DFT results

| formula | space group | case | functional | remark | result | experiment |
|---|---|---|---|---|---|---|
| VCr3 | Fm-3m, #225 | - | LDA (VWN) | - | density of states within about 0.4 eV of the Fermi level 0.621 states/eV per atom | - |
| Be2Mg2STe3 | P-4m2, #115 | - | PBEsol+D3 | - | formation energy -0.61 eV/atom | - |
| alpha-Si3N4 | - | +4.5% biaxial (11-20) strain at constant perpendicular cell length | DFT (PBEsol) | doubtful: the cell isn't fully relaxed; without LO-TO splitting | highest zone-center phonon frequency 930 cm-1 | unstrained Si3N4 (P31c): highest zone-centre phonon 1034 cm⁻¹ (powder, Raman spectroscopy at room temperature) |
| CdHg3ZnS5 | R3m, #160 | at 1 gigapascals | r2SCAN meta-GGA | without LO-TO splitting | highest zone-center phonon frequency 328 cm-1 | - |
| TiMo3 | Immm, #71 | - | HSE12s | - | calculated band gap 0.00 eV | - |
| 3R-CuCNS | - | - | WC | - | calculated smallest direct gap 2.220 eV | CuCNS (rhombohedral beta-CuCNS, R3m): smallest direct gap 3.84 eV (film, UV-vis absorption) |
| NaLiTe | F-43m | - | PET-MAD-S 1.6 (machine-learned potential) | - | formation energy -1.13 eV/atom | - |
| Al2CO | R-3m, #166 | +2.25% biaxial (10-10) strain at constant perpendicular cell length | DFT (PBEsol) | - | energy relative to the unstrained cell 13.88 meV/atom; mean in-plane stress, positive in tension 9.613 GPa | - |
| SrRu2P2 | I4/mmm, #139 | - | HSE06 hybrid DFT | doubtful: it includes the strain energy of another functional's geometry | formation energy -1.08 eV/atom | - |
| Ta2MoLi | P4/mmm, #123 | - | HSE06 hybrid DFT | - | formation energy 0.23 eV/atom | - |
| Sn4AsIBr4 | Cm, #8 | - | PET-OMat-S (machine-learned potential) | - | volume 36.3 Å³/atom | - |
| K2NaH3F6 | C2/m, #12 | - | CAM-B3LYP | - | calculated band gap 11.83 eV | - |
| CoSi | Immm, #71 | +1.12% [010]/[001] shear strain | DFT (PBEsol) | - | lowest optical phonon at the zone centre (negative if imaginary) 173.4 cm⁻¹ | - |
| zinc blende BeSe | - | - | PBEsol on HSE06 bands with spin–orbit coupling | - | electron mobility at 300 K (mean over directions) 479.1 cm²/(V s); hole mobility at 300 K (mean over directions) 238.3 cm²/(V s) | - |
| Ca2Cd3Se4Te | Cm, #8 | +2.25% strain applied along the [100] axis | DFT (PBEsol) | - | calculated band gap 0.56 eV | - |
| YAgO2 | C2/m, #12 | - | DFT (PBEsol) | doubtful: it relaxed to a cell whose proportions differ from the given one's by over 8% | bulk modulus 117 GPa | - |